First-principles data

When rock-salt tantalum carbide is calculated with GGA-PBE, the density of states N(E) averaged over approximately E_F ± 0.2 eV is 0.318 states/eV per atom and the average v_F is 9.527 10⁵ m/s.

We ran WC on Ir4SiGe3 in Pm (on the lattice of Ni4SiGe3) and found that its density of states N(E) averaged over approximately E_F ± 0.2 eV is 0.497 states/eV per atom.

We ran LDA on Mg2AuAg in No. 225 and found that its density of states N(E) averaged over approximately E_F ± 0.2 eV is 0.259 states/eV per atom and its average v_F is 12.92 10⁵ m/s.

We ran LAK on BaHg2As2 in No. 139 (+2.4% [110] uniaxial strain) and found that its density of states N(E) averaged over approximately E_F ± 0.2 eV is 0.326 states/eV per atom.

When Li3Ag in No. 225 is calculated with GGA-PBEsol, the density of states N(E) averaged over approximately E_F ± 0.2 eV is 0.390 states/eV per atom and the average v_F is 7.198 10⁵ m/s.

We ran WC on MoP in P-6m2 (at 2.5 GPa) and found that its density of states N(E) averaged over approximately E_F ± 0.2 eV is 0.397 states/eV per atom and its average v_F is 6.129 10⁵ m/s.

When YBaCuCrO5 in No. 99 is calculated with GGA-PBE, the density of states N(E) averaged over approximately E_F ± 0.2 eV is 0.291 states/eV per atom, the spin polarization near E_F is 77.76 % and the maximum local spin moment is 2.406 μB.

When tin antimonide in No. 187 (keeping the PbSb lattice) is calculated with GGA-PBE, the density of states N(E) averaged over approximately E_F ± 0.2 eV is 0.606 states/eV per atom.

When MnAu2 in No. 139 is calculated with vdW-DF-cx, the density of states N(E) averaged over approximately E_F ± 0.2 eV is 0.306 states/eV per atom, the average v_F is 8.262 10⁵ m/s, the spin polarization near E_F is -2.56 % and the maximum local spin moment is 3.842 μB. In the lab, it shows an ordered moment of 3.5 μB (for Mn).

We ran GGA-PBE on MnFe2Co2 in Fmmm and found that its density of states N(E) averaged over approximately E_F ± 0.2 eV is 1.373 states/eV per atom, its spin polarization near E_F is -16.98 % and its maximum local spin moment is 2.325 μB.

We ran GGA-PBE on Ti2PtNiSi4 in Pm and found that its density of states N(E) averaged over approximately E_F ± 0.2 eV is 0.373 states/eV per atom.

We ran rev-vdW-DF2 on platinum monogermanide in No. 166 (keeping the SnGe lattice) and found that its density of states N(E) averaged over approximately E_F ± 0.2 eV is 1.323 states/eV per atom and its average v_F is 2.415 10⁵ m/s.

When LuTe in Fm-3m (on the lattice of LuSe) is calculated with GGA-PBE, the density of states N(E) averaged over approximately E_F ± 0.2 eV is 0.407 states/eV per atom, the average v_F is 9.892 10⁵ m/s, the Voigt–Reuss–Hill shear modulus is 38.80 GPa, the Young's modulus (Voigt–Reuss–Hill average) is 107.2 GPa, the elastic constant C11 is 392.4 GPa and the elastic constant C12 is 30.65 GPa.

When LiIrGa2 in Fm-3m (+3% biaxial strain in the (001) plane, other dimensions held) is calculated with BLYP, the density of states N(E) averaged over approximately E_F ± 0.2 eV is 0.451 states/eV per atom, the average v_F is 6.740 10⁵ m/s, the strain energy E_s is 15.38 meV atom⁻¹ and the mean biaxial stress (tension positive) is 5.206 GPa.

We ran LDA on PtPdSi2 in No. 31 (-3% [100] uniaxial strain) and found that its density of states N(E) averaged over approximately E_F ± 0.2 eV is 0.285 states/eV per atom.

When W2MoN3 in No. 187 (-3% [1-100] uniaxial strain) is calculated with LAK, the density of states N(E) averaged over approximately E_F ± 0.2 eV is 0.518 states/eV per atom.